wurtzite CdS by DFT-HSE06 -> computed band gap 2.24 eV [measured: band gap 2.42 eV (wurtzite, at Γ)]
LuYAl2O6 [P4/mmm] by DFT-r2SCAN -> hole conductivity effective mass (directional harmonic mean) 0.751 mₑ
B6N5As [Amm2] by GFN1-xTB (tight binding) (remark: doubtful: it relaxed to a cell whose proportions differ from the given one's by over 8%) -> cell volume per atom 9.6 A^3/atom
ScGaN2 [P3m1] by SevenNet-0 (machine-learned potential) -> C44 47.75 GPa
HfSi2 [P6_422] by PET-OMat-S (machine-learned potential) -> C44 62.93 GPa
Co2P [Fm-3m] by DFT-PBE -> C44 90.79 GPa, Hill-averaged Poisson ratio 0.283, longitudinal sound speed in the polycrystalline material 7.174 km/s, speed of sound (shear waves, polycrystal) 3.944 km/s, Debye characteristic temperature from elastic data 581.4 K
PtSi [Pnma], on the lattice of NiSi by DFT-PBEsol -> computed band gap 0.00 eV [measured: unstrained PtSi (phase not stated): band gap 0 eV (metallic, no gap)]
Mg2HgCo3O6 [P3m1] by DFT-PBE -> mean density of states in a window of roughly ±0.4 eV centred on EF 0.573 states/eV per atom, spin polarization near the Fermi level -59.97 %, highest spin moment of any atom 2.667 Bohr magnetons
wurtzite ZnSe [P6_3mc] by WC (remark: doubtful: it includes the strain energy of another functional's geometry) -> relative energy vs. the sphalerite-type polymorph 4.50 meV per atom
As [Pm-3m] by DFT (LDA) -> cell volume per atom 19.1 A^3/atom [measured: As (R-3m): volume 21.53 Å³/atom (diffraction)]
ZrTi2 [P6/mmm], +1% biaxial strain in the (0001) plane by DFT-PBEsol -> mean density of states in a window of roughly ±0.2 eV centred on EF 1.097 states/eV per atom, average band velocity magnitude at EF 2.390 10⁵ m/s, energy relative to the unstrained structure 1.647 meV per atom, average in-plane stress (tensile positive) 2.204 GPa
ZnGeN2 [P3m1] by DFT-PBEsol -> lowest Γ-point phonon frequency excluding acoustic modes (imaginary reported as negative) 115.2 cm-1
AuBiNH [R3m] by rev-vdW-DF2 -> cell volume per atom 16.0 A^3/atom
Ni5Si3 [Cmmm] by DFT-PBEsol -> mean density of states in a window of roughly ±0.2 eV centred on EF 0.443 states/eV per atom
Li2S3 [Cmc2_1] by DFT-PBEsol -> bulk elastic modulus 29 GPa
t-Se, +2% uniaxial strain along [0001] by PBE+D3(BJ) -> ⟨ε⊥⟩ -1.101 %
Hg5S2Se2Te [I-4m2] by Stillinger-Weber (force field) -> C44 23.23 GPa
Co2SiO4 [Fd-3m] by AM05 -> mean density of states in a window of roughly ±0.4 eV centred on EF 0.568 states/eV per atom, spin polarization near the Fermi level -97.00 %, highest spin moment of any atom 2.570 Bohr magnetons [measured: Co2SiO4 (olivine, Pnma): ordered moment 3.86 μB (single crystal, for Co, 2.5 K, Co1 site (0,0,0), total moment, single-crystal neutron diffraction)]
LiGaGe [P63mc], -2% biaxial strain in the (0001) plane by rSCAN -> energy relative to the unstrained structure 7.989 meV per atom, average in-plane stress (tensile positive) -3.873 GPa
Ta3WMo4N4 [P4mm], +1.5% biaxial strain in the (001) plane by DFT-PBEsol -> cell volume per atom 12.3 A^3/atom
ilmenite-type ZnTiO3 [R-3], +1.2% biaxial strain in the (11-20) plane by MACE-MPA-0 (machine-learned potential) -> cell volume per atom 10.9 A^3/atom
hcp Al by DFT-PBEsol (remark: without LO-TO splitting) -> top zone-centre optical mode 308 cm-1
ZrSi2N4 [Pm], -3.6% uniaxial strain along [010] by PBE0@PBE -> computed minimum direct band gap 3.905 eV
Al3AsP2 [P3m1] by PET-OMat-S (machine-learned potential) (remark: without LO-TO splitting) -> top zone-centre optical mode 427 cm-1
4H-PbI2 by rev-vdW-DF2 -> a-axis length 4.567 Å, c 14.11 Å, ρ 6.007 g/cm^3, average nearest-neighbour interatomic distance 3.250 Å [measured: a = 4.56, c = 13.96 Å (4H); PbI2 (P-3m1): density 6.2 g/cm³ (300 K)]
β-tridymite SiO2 [P63/mmc], at 6 GPa by HSE06@PBE -> computed minimum direct band gap 7.283 eV [measured: SiO2 (P42/mnm) at ambient pressure: optical gap 8.75 eV (single crystal, 290 K, optical absorption threshold)]
TiN by DFT-PBE -> mean density of states in a window of roughly ±0.2 eV centred on EF 0.406 states/eV per atom, average band velocity magnitude at EF 7.275 10⁵ m/s
Nb6Zn7 [R-3m], -1.5% biaxial strain in the (0001) plane by SevenNet-0 (machine-learned potential) -> cell volume per atom 15.7 A^3/atom
colquiriite-type LiCaCrF6, +2.25% shear strain between [1-100] and [0001] by PBEsol+U -> highest spin moment of any atom 2.769 Bohr magnetons
RbCuNiF6 [C2/c] by PBE+U -> cell volume per atom 15.1 A^3/atom
rock-salt SnAs, at 1 GPa by DFT-PBEsol -> mean density of states in a window of roughly ±0.2 eV centred on EF 0.306 states/eV per atom, average band velocity magnitude at EF 15.27 10⁵ m/s, Drude plasma energy ħω_p averaged over directions 8.989 eV, product of resistivity and electron mean free path, averaged over directions 9.178 10⁻¹⁶ Ω m²
Ba3Ti2SnO9 [Cmm2], +1.2% uniaxial strain along [010] by SevenNet-l3i5 (machine-learned potential) -> cell volume per atom 13.9 A^3/atom